Simulation summary

TlKRb₂I₄ [P2/m], uniaxial [100] strain of -1.2% | rev-vdW-DF2 | cell volume per atom: 46.6 A^3/atom
CrMo₂VO₆ [R3] | r²SCAN | cell volume per atom: 9.8 A^3/atom
ordered HfGa₀.₅Al₀.₅ [Fm3̄m] | PBEsol | cell volume per atom: 18.2 A^3/atom
SbGa₃Se₄S₂ [Cm] | PET-MAD-S 1.6 (machine-learned potential) | cell volume per atom: 26.2 A^3/atom
Pt2Mg3In [Pn-3m] | r²SCAN | cell volume per atom: 20.6 A^3/atom
fluorite-type In₂Au, uniaxial [110] strain of -0.75% | CHGNet 0.3.0 (machine-learned potential) | cell volume per atom: 25.0 A^3/atom [experiment: unstrained In2Au (Fm-3m): volume 22.91 Å³/atom (diffraction)]
YZrNb2Ge2 [P4mm] | BEEF-vdW | cell volume per atom: 20.0 A^3/atom
Ni₂CoFe [P4/mmm], +1% isotropic strain within the (001) plane | MACE-MPA-0 (machine-learned potential) | cell volume per atom: 11.3 A^3/atom
MoAl [Pmma] | MACE-MPA-0 (machine-learned potential) | cell volume per atom: 15.1 A^3/atom
LiZnSO4F [C2/c] | PBEsol+D3 (remark: doubtful: it relaxed to a cell whose proportions differ from the given one's by over 8%) | cell volume per atom: 10.6 A^3/atom
InAl2NAs2 [P3m1], +3% biaxial strain in the (0001) plane | vdW-DF3-opt2 | cell volume per atom: 21.4 A^3/atom
strontium disulfide [Immm] | LDA | cell volume per atom: 24.6 A^3/atom
CaAg₄P₂ [R3̄m] | TM | cell volume per atom: 18.1 A^3/atom
HgCd₂MgTe₄ [P4̄2m] | PBEsol | cell volume per atom: 34.0 A^3/atom
Ag₂NaKC₄N₄ [P2/m], pressurized to 2 GPa | HSE06 | cell volume per atom: 18.2 A^3/atom
TiLaNO₂ [I2₁2₁2₁] | r²SCAN | cell volume per atom: 12.3 A^3/atom
ordered Ba₀.₅Sr₀.₅Bi₅ [C2/m] | r²SCAN (remark: doubtful: it relaxed to a cell whose proportions differ from the given one's by over 8%) | cell volume per atom: 35.6 A^3/atom
lanthanum indium oxide [Imma] | rSCAN | cell volume per atom: 14.1 A^3/atom [experiment: LaInO3 (Pnma): volume 13.97 Å³/atom (295 K, diffraction)]
AuTi₃ [P4/mmm], -1% isotropic strain within the (001) plane | PBEsol | cell volume per atom: 16.4 A^3/atom [experiment: unstrained AuTi3 (Pm-3m): volume 17.83 Å³/atom (diffraction)]
bismuth selenide bromide [P2₁/m] | r2SCAN+D3(BJ)-ATM | cell volume per atom: 32.3 A^3/atom
chalcopyrite cadmium tin diarsenide | SG4 | cell volume per atom: 27.9 A^3/atom
lithium hexafluorostannate [P3̄1m] | PBEsol | cell volume per atom: 10.8 A^3/atom
LiC2O2 [C2/m] | PBEsol | cell volume per atom: 11.1 A^3/atom
2H-CuYO₂, pressurized to 2.5 GPa | SCAN+rVV10 | cell volume per atom: 14.9 A^3/atom
Ga₂InBN₄ [Pm] | PBEsol | cell volume per atom: 10.8 A^3/atom
ordered Sr₀.₅Ca₀.₅O₂ [C2/m] | PBEsol | cell volume per atom: 13.5 A^3/atom
Ga₂InAlAs₃Sb [Amm2] | PET-MAD-S 1.6 (machine-learned potential) | cell volume per atom: 25.7 A^3/atom
AuPd₃ [I4/mmm], pressurized to 4 GPa | HSE06 | cell volume per atom: 15.2 A^3/atom
Pb3GeSi10 [R3m] | MACE-MPA-0 (machine-learned potential) | cell volume per atom: 24.5 A^3/atom
In₂AuTi [P4/mmm], uniaxial [001] strain of -2.4% | HSE06 | cell volume per atom: 19.0 A^3/atom
SrCuPb [I41md] | AM05 | cell volume per atom: 27.3 A^3/atom
Cu₂AgTi [Fm3̄m] | r²SCAN | cell volume per atom: 14.0 A^3/atom